Crystal	Symmetry	Case	Functional	Remark	Result	observed
O3 Rb2 Te1	C2/m, monoclinic	(010) in-plane biaxial strain of -2%	PBE+D4	-	calculated Eg 3.50 eV	-
Hf1 Mo2 N3	P-6m2, hexagonal	(0001) in-plane biaxial strain of -2.4%	r²SCAN	-	a-axis lattice constant 2.863 Å; unit-cell parameter c 17.32 Å; ρ 11.14 g/cc; nearest-neighbor distance averaged over all atoms 2.186 Å; d_min(N–first shell) 2.170 Å; largest N–ligand distance in the first coordination shell 2.235 Å	-
Ag1 F4 Li1	P21/c, monoclinic	-	r²SCAN	doubtful	reciprocal of the direction-averaged inverse hole effective mass 4.420 m_0	-
Cr1 Ni1 Se2	P-3m1, trigonal	+1.6% [1-100] uniaxial strain	r²SCAN	-	mean density of states in a window of roughly ±0.2 eV centred on EF 0.304 states/eV per atom; spin polarization near the Fermi level 97.54 %; largest on-site spin moment 3.011 Bohr magnetons	-
Nb1 O4 Y1	P2/c, monoclinic	-	GGA-PBEsol	-	formation energy -3.25 eV atom⁻¹	-
Cl2 I1 Na3	P-3m1, trigonal	(0001) in-plane biaxial strain of +1.6%	HSE06@PBE	-	calculated Eg 3.94 eV	-
WZ AlAs	-	-	GGA-PBE	-	frequency of the lowest Γ-point optical mode (negative values denote imaginary frequencies) 70.62 cm⁻¹; average high-frequency dielectric constant 9.501; polarization-averaged long-wavelength refractive index 3.082	AlAs (F-43m): electronic permittivity 8.16 (300 K), refractive index 3.2 (300 K)
N2 Si1 Zn1	R3m, rhombohedral	-	GGA-PBEsol	-	reciprocal of the direction-averaged inverse hole effective mass 0.578 m_0	-
Mg1 Ni2 Y2	P4/mbm, tetragonal	-	GGA-PBE	-	largest on-site spin moment 0.000 Bohr magnetons	-
4H-ZnS	-	relaxed from P63mc polymorph 2	WC	doubtful: the k-mesh, or the interpolation on it, may be too coarse	formation energy -0.83 eV atom⁻¹	ZnS (phase not stated): formation enthalpy -1.051 eV/atom (298 K)
PbSb	P-6m2	on the lattice of PbBi	GGA-PBEsol	-	mean density of states in a window of roughly ±0.2 eV centred on EF 0.591 states/eV per atom; avg. Fermi velocity vF 10.64 10⁵ m/s	-
MgZnO2	P4/mmm	+1.5% uniaxial strain along [110]	GGA-PBE	-	calculated Eg 1.46 eV	MgZnO2 (alloy, P63mc): band gap 4.5 eV (film)
Cd1 Mg1	P3m1, trigonal	(0001) in-plane biaxial strain of +3%	CHGNet 0.3.0 (machine-learned potential)	-	volume 22.9 A^3/atom	unstrained Cd1 Mg1 (Pmma): volume 21.31 Å³/atom (diffraction)
Au1 Cl6 Cs2 Mn1	P-3m1, trigonal	4 GPa	GGA-PBE	-	volume 25.2 A^3/atom	-
C1 N4 Ta5	R-3m, rhombohedral	-	LAK	-	mean density of states in a window of roughly ±0.2 eV centred on EF 0.350 states/eV per atom	-
Al3 B5 N8	Pmm2, orthorhombic	-	LDA	doubtful: it includes the strain energy of another functional's geometry	formation energy -1.10 eV atom⁻¹	-
Fe1 Ho2 Se4	Fd-3m, cubic	-	GGA-PBE	-	a-axis lattice constant 11.45 Å	-
Cs4 O5 V2	C2/c, monoclinic	-	PBE+U	-	formation energy -1.96 eV atom⁻¹	-
GeSi3	C2	-	GFN1-xTB (tight binding)	-	frequency of the lowest Γ-point optical mode (negative values denote imaginary frequencies) 71.41 cm⁻¹	-
Sb4 Si2 Sr3	C2/c, monoclinic	-	r²SCAN	-	average distance from the Sb site to its first coordination shell 2.597 Å	-
HgSiSb2	R3m	at 4.5 GPa	GGA-PBE	-	volume change -8.440 %	-
Au1 B1 Se2	P3m1, trigonal	-	rSCAN	-	calculated Eg 0.00 eV	-
N8 Si5 Zr1	Pm, monoclinic	-	PET-OMAD-S (machine-learned potential)	-	frequency of the lowest Γ-point optical mode (negative values denote imaginary frequencies) 28.36 cm⁻¹	-
Al1 P1 S4	P-42c, tetragonal	(001) in-plane biaxial strain of +3%	PET-MAD-S 1.6+D3(BJ) (machine-learned potential)	-	frequency of the lowest Γ-point optical mode (negative values denote imaginary frequencies) 70.56 cm⁻¹	-
Li2 Mg1 Sb1	P4/mmm, tetragonal	-	GGA-PBE	-	θD from elastic constants 360.1 K	-
As1 B2 N1	P-4m2, tetragonal	(110) in-plane biaxial strain of +0.5%	HSE06	-	calculated Eg 0.91 eV	-
awaruite (Ni3Fe)	-	(001) in-plane biaxial strain of -1%	MACE-MPA-0 (machine-learned potential)	-	E(ε) − E(0) 2.160 meV/atom; average in-plane stress (σxx + σyy)/2 (tensile > 0) -3.182 GPa	-
Al1 Sb1 Ti6	P-6m2, hexagonal	7.5 GPa	GGA-PBEsol	-	volume 15.8 A^3/atom	-
Hf1 O4 Zr1	I41/a, tetragonal	-	HSE06@PBE	-	calculated Eg 6.28 eV	-
Mg4 O5 Zn1	R-3m, rhombohedral	-	GGA-PBE	-	frequency of the lowest Γ-point optical mode (negative values denote imaginary frequencies) 102.6 cm⁻¹	-
Ge3 N8 Sn3	P-6, hexagonal	(0001) in-plane biaxial strain of +2%	GGA-PBE	-	strain component in the direction normal to (0001) -0.665 %	-
Hf1 Mo1 O8 Ti1 W1	Pmmm, orthorhombic	(100) in-plane biaxial strain of +2%	LAK	doubtful: the cells may be in different spin or electronic states, so their differences needn't come from the stated change	spin polarization near the Fermi level 35.22 %; largest on-site spin moment 1.955 Bohr magnetons	-